First-principles data

Mo5Ag [P2/m, monoclinic] | PBEsol | atomic volume 16 Å³ per atom
Mn2Fe5Co [P-6m2, hexagonal] | MEAM (force field) | atomic volume 12 Å³ per atom
Hf3P [Cmcm, orthorhombic], neutral H_i center, 24-atom supercell, Hf-rich conditions | HSE06 (remark: doubtful: it includes the strain energy of another functional's geometry) | defect formation energy -0.5 eV
SrRu2O6 [P63/mcm] | MACE-MPA-0 (machine-learned potential) (remark: without LO-TO splitting) | maximum zone-center phonon frequency (no LO-TO splitting) 534 cm-1; vs experiment: SrRu2O6 (layered hexagonal, Ru honeycomb, P-31m): highest zone-centre phonon = 632.5 cm⁻¹ (powder, 300 K, polarized Raman)
Mo6TlS8 [R-3], Se substituting for S (3-fold site), 1 in 16 | PBEsol | ΔE_sub 0.6 eV
Ga2PAs, (010) film, about 14 Å thick ({11-20} on the underlying hexagonal axes), with Sb for the outermost As | PBEsol+D3 | ionization potential 4.7 eV
MnCoFe6Pd2Ni2 [Pm, monoclinic] | HSE06 | magnetization M 2.2 μB per atom
ScNbC2 [P63/mmc], (11-20) surface, 6.4 Å film | PBEsol | density of electronic states g(E) within roughly 0.2 eV on either side of the Fermi level 0.385 states/eV per atom
GdGa2 [P6/mmm], (11-20) surface, 8.4 Å film | PBEsol | E_surf 1.4 J/m²
ordered CsLiSe0.25S0.75 [Cm, monoclinic] | r2SCAN | atomic volume 36 Å³ per atom
Sr2TeBr2 [R-3m, rhombohedral], two-dimensional (2D) nanosheet, 3-layer | TASK | CBM depth below vacuum 1.8 eV
LaAl2Si2 [P-3m1, trigonal], neutral Al_Si center, 45-atom cell, chemical potentials of the pure elements | PET-OMat-S (machine-learned potential) | defect formation energy 0.8 eV
In3PSb2 [P3m1, trigonal], neutral P_In center (site 4 of 6), supercell of 36 atoms | r2SCAN | theoretical HOMO-LUMO energy gap ΔEHL 0.000 eV
AuAgSn2 [P21/m, monoclinic] | r2SCAN | smallest interatomic separation 2.830 Å
Na2MoCl4F2 [C2/m] | PBEsol | theoretical electronic band gap 0.0 eV
CsVSe2(001) surface [C2/c, monoclinic], t_film = 5.3 Å | PBEsol | E_surf 0.6 J/m²